DFT results

When Ca5(PO4)3F [P63/m] is calculated with r2SCAN meta-GGA, the calculated lowest direct bandgap is 6.45 eV.

We ran optB86b-vdW on tetragonal CeB₄ [P4/mbm, tetragonal] and found that its volume is 10.5 Å³ per atom. Experimentally, it has a volume of 10.62 Å³/atom (diffraction).

We ran revPBE+D3 on fluorite-type LaH₂ [Fm3̄m, cubic] and found that its volume is 14.5 Å³ per atom. Measurements on it find a volume of 15.00 Å³/atom (diffraction).

We ran revTPSS on MAX-phase Ti₂GeC and found that its volume is 13.1 Å³ per atom.

We ran G0W0@HSE06 on orthorhombic SrHfO₃ [Pnma, orthorhombic] (on the r2SCAN structure) and found that its calculated lowest direct bandgap is 6.99 eV. In experiments on SrHfO3 (Pnma), the band gap is 6.1 eV (film, spectroscopic ellipsometry).

We ran r²SCAN0 on tetragonal CsAuCl₃ perovskite [I4/mmm, tetragonal] and found that its volume is 31.1 Å³ per atom. In experiments on it, the volume is 30.49 Å³/atom (diffraction).

When CaTa4O11 [P6322] is calculated with RPBE, the volume is 13.4 Å³ per atom. As measured, CaTa4O11 (P6322) has a volume of 12.81 Å³/atom (diffraction).

When stannite Cu2CdSnSe4 [I-42m] is calculated with r²SCAN+D3, the volume is 24.1 Å³ per atom. As measured, it has a volume of 24.26 Å³/atom (diffraction).